Simulation summary

At the LC-ωPBE level, Ga3Al4Sb7 in I-4m2 shows a volume per atom of 27.7 Å³ per atom.

At the r2SCAN level, tetragonal Hg2Zn3S4Se in I-4m2, #119 shows a volume per atom of 22.5 Å³ per atom.

According to spline MEAM (force field), Si-III has a volume per atom of 17.2 Å³ per atom. As measured, Si (Ia-3) has a volume of 18.26 Å³/atom (diffraction).

At the r2SCAN level, PbGe3C2 in P3m1 (at 5 GPa) shows a volume per atom of 17.0 Å³ per atom.

At the PBE0 level, rhombohedral Sc3In2Al2N7 in R-3m, #166 (-2% biaxial strain in the (0001) plane) shows a volume per atom of 10.4 Å³ per atom.

At the PET-OMAD-S (machine-learned potential) level, monoclinic Li3BrICl in Cc, #9 (-0.75% biaxial strain in the (100) plane) shows a volume per atom of 24.8 Å³ per atom.

At the r²SCAN+SOC level, Ir3Al5 in P2/m shows a volume per atom of 15.8 Å³ per atom.

At the vdW-DF-cx level, trigonal Cs2ZrCl6 in P-3m1, #164 (+0.5% uniaxial strain along [1-100]) shows a volume per atom of 30.1 Å³ per atom. Experiment gives unstrained Cs2ZrCl6 (Fm-3m) a volume of 31.50 Å³/atom (diffraction).

At the PET-OMAD-S (machine-learned potential) level, CuSi2P3 in Imm2 (at 9 GPa) shows a volume per atom of 16.4 Å³ per atom.

According to mBEEF, PbSi3C3Sn in Pm has a volume per atom of 15.8 Å³ per atom.

At the PBEsol level, YZr3Al8 in P3m1 shows a volume per atom of 17.9 Å³ per atom.

According to r²SCAN+D3(BJ), trigonal Sn3SSe5 in P3m1, #156 has a volume per atom of 25.7 Å³ per atom.

At the SevenNet-l3i5 (machine-learned potential) level, hexagonal LiPbN in P6_3mc, #186 shows a volume per atom of 17.8 Å³ per atom.

According to HSE06, Be6S5O in P31m has a volume per atom of 12.8 Å³ per atom.

At the MACE-MPA-0 (machine-learned potential) level, AlAu2Cu9 in P-3m1 shows a volume per atom of 13.3 Å³ per atom.

According to PET-OMAD-S (machine-learned potential), tetragonal NbAg4 in I4/m, #87 (-1% biaxial strain in the (001) plane) has a volume per atom of 16.6 Å³ per atom.

At the PBEsol level, cubic VRuAs in F-43m, #216 shows a volume per atom of 15.6 Å³ per atom.

According to GFN1-xTB (tight binding), rhombohedral Ge5Si3 in R3m, #160 (+2.4% uniaxial strain along [11-20]) has a volume per atom of 23.7 Å³ per atom.

At the SCAN+rVV10 level, cubic ScRhSe in F-43m, #216 shows a volume per atom of 18.3 Å³ per atom.

At the LDA level, tetragonal CdZn2S3 in I-4m2, #119 shows a volume per atom of 20.1 Å³ per atom.

At the PBEsol level, orthorhombic Ga3AlPAs3 in Pmm2, #25 shows a volume per atom of 22.1 Å³ per atom.

At the MS-B86bl level, TaAl in P63/mmc shows a volume per atom of 17.0 Å³ per atom.

According to r2SCAN, CsCl-type InPd has a volume per atom of 17.5 Å³ per atom.

At the PET-OMat-S (machine-learned potential) level, orthorhombic ScCuSe2 in Pnma, #62 shows a volume per atom of 21.0 Å³ per atom.